Compound & Space group & Case & Functional & Remark & Result & experimental value \\
\hline
ZrTaSi2 & Cmmm & - & PBEsol & - & mean carrier speed at the Fermi energy 5.035 10⁵ m/s & - \\
manganese iridium nitride Mn$_{3}$IrN & P-4m2, #115 & - & MACE-MPA-0 (machine-learned potential) & doubtful & volume 11.1 Å³/atom & Mn3IrN (Pm-3m): volume 11.98 Å³/atom (diffraction) \\
In$_{2}$BAs$_{3}$ & P3m1, #156 & uniaxial strain ε = -1% along [0001] & PBEsol & - & electronic density of states near the Fermi level (within about 0.2 eV) 0.066 states/eV per atom; E(ε) − E(0) 1.033 meV/atom; uniaxial stress σ (positive in tension) -1.326 GPa & - \\
sodium cesium sulfide Na$_{2}$CsS$_{3}$ & Amm2, #38 & - & HSE06@PBE & - & calculated band gap E$_{g}$ 2.29 eV & - \\
W-Nb compound W$_{3}$Nb$_{4}$ & R-3m, #166 & - & PBEsol & - & E$_{f}$ 0.36 eV atom⁻¹ & - \\
manganese aluminum carbide Mn$_{2}$AlC$_{2}$ & Cmmm, #65 & fixed Mn$_{2}$AlB$_{2}$ cell & PBE & - & electronic density of states near the Fermi level (within about 0.2 eV) 0.469 states/eV per atom; spin polarization near E$_{F}$ 17.93 %; largest atomic spin magnetic moment 1.391 μB & - \\
TiNbCu4 & F-43m & - & PBEsol & - & spin polarization near E$_{F}$ 7.42 % & - \\
strontium tin zirconium oxide Sr$_{2}$SnZrO$_{6}$ & Fm-3m, #225 & - & HSE06@PBE & - & calculated band gap E$_{g}$ 5.90 eV & - \\